compound, symmetry, case, observed, theory, result
Heusler InTiCu₂, -, -, -, PBE, bulk modulus B0 120 GPa
MnZn₃S₄, P3m1, -, -, r2SCAN, computed direct band gap 2.29 eV
Hg₂SO₄, P2/c, -, "volume = 16.59 Å³/atom (295 K, diffraction)", r2SCAN, average volume per atom 16.9 Å3/atom
(AsH2Cl)(PH2Cl), P1, -, -, r²SCAN+D4, net spin moment 0.00 μ_B/atom
AuK₅P₂, P6₃/mmc, -, -, r²SCAN+rVV10, mass per unit volume 2.98 g cm⁻³; formation energy with respect to competing phases -20 meV/atom; cohesive energy of the solid 2.43 eV/atom
VUB₄, Cmmm, -, -, r2SCAN, E_form -0.70 eV/atom
SrAg6O8, Fm-3m, -, -, r²SCANh, computed E_gap 0.00 eV
NiSbS, P2₁3, -, density = 6.7 g/cm³ (ullmannite), r2SCAN, mass per unit volume 6.76 g cm⁻³; formation energy with respect to competing phases -13 meV/atom; cohesive energy of the solid 3.73 eV/atom; electronic DOS g(EF) 0.40 per eV per atom
NaMgF3, P213, -, -, HSE06, computed E_gap 8.74 eV
Cs3CuF6, Fm-3m, -, -, PBE, mass per unit volume 4.43 g cm⁻³; cohesive energy of the solid 3.54 eV/atom
BaSrBr2F2, P4mm, -, -, r2SCAN, E_form -3.40 eV/atom
SrCsCl₃, Imma, -, -, PBE, E_form -2.35 eV/atom
Ga₂NiY₆, Immm, -, -, r2SCAN, E_form -0.43 eV/atom
Cd₄NaAs₃, R3̄m, -, -, r2SCAN, E_form -0.31 eV/atom
MnMgSrN₂, P3̄m1, -, -, r2SCAN, net spin moment 0.00 μ_B/atom
Pt₂HfMgSb₂, I4̄2d, -, -, r2SCAN, E_form -0.96 eV/atom
Re₃WNb₂RbTe₆, Pm, -, -, HSE06, computed E_gap 0.86 eV
KCsS₃, Cmc2₁, start: r²SCAN, -, G₀W₀@r²SCAN, smallest direct energy gap from single-shot GW with r²SCAN orbitals and eigenvalues 3.59 eV; energy of the minimum direct gap above Eg in r²SCAN-based G₀W₀ 0.10 eV
LiH3CO4, P1, -, -, "a learned potential, which relaxed it where DFT didn't", V (MLIP-relaxed) 8.34 Å3/atom
AuPtV₆, Pm3̄, non-spin-polarized, -, r2SCAN, elastic shear modulus 99 GPa; Young modulus 259 GPa
PtCo₂, C2/c, -, -, r2SCAN, mass per unit volume 13.88 g cm⁻³; formation energy with respect to competing phases 60 meV/atom; cohesive energy of the solid 5.11 eV/atom; electronic DOS g(EF) 0.79 per eV per atom
MnPbCs₂Cl₆, Fm3̄m, -, -, HSE06, band gap narrowing due to parallel spin alignment (HSE06) 0.55 eV; HSE06 band gap Eg for ferromagnetic ordering 3.49 eV
TlAgF6, P4212, -, -, r2SCAN, average volume per atom 13.5 Å3/atom
UGeS, P4/nmm, -, "density = 9.43 g/cm³ (tetragonal, X-ray density)", r2SCAN, mass per unit volume 8.97 g cm⁻³; formation energy with respect to competing phases -13 meV/atom; cohesive energy of the solid 5.33 eV/atom; electronic DOS g(EF) 0.91 per eV per atom
CaHfO3, R3c, -, -, HSE06, average volume per atom 13.0 Å3/atom
RhNi₃Th₄, Pm, -, -, "the learned potential PET-OMATPES, at its own relaxed structure and not DFT's", equilibrium volume predicted by a machine-learned interatomic potential 21.88 Å3/atom; formation energy from a machine learning potential at its own optimized geometries -0.532 eV/atom; machine-learned force field energy above the hull of competing phases at MLFF-optimised geometries 21 meV/atom
pyrochlore Lu2Hf2O7, Fd-3m, -, "Lu2Hf2O7 (defect-fluorite, Fm-3m): density = 9.95 g/cm³", r2SCAN, mass per unit volume 9.77 g cm⁻³; formation energy with respect to competing phases 87 meV/atom; cohesive energy of the solid 7.51 eV/atom
MnNi₃O₄, Pm3̄m, -, -, r²SCAN+U, average volume per atom 9.6 Å3/atom
NaPdBr4, P21/c, -, -, r²SCAN+rVV10, average volume per atom 26.6 Å3/atom
AlGaMn, I4/mmm, -, -, r2SCAN, max. atomic moment 2.58 Bohr magnetons; net magnetization 0.00 T; magnitude of the spin polarisation P at the Fermi energy 0.0 %; energetic preference for ferromagnetism over the lowest-lying alternative ordering -30.4 meV per magnetic atom
FeMnCl₆, P1, -, -, r²SCAN+U+rVV10, computed E_gap 0.88 eV
HfFeH3, Cmcm, -, -, r2SCAN, E_form -0.32 eV/atom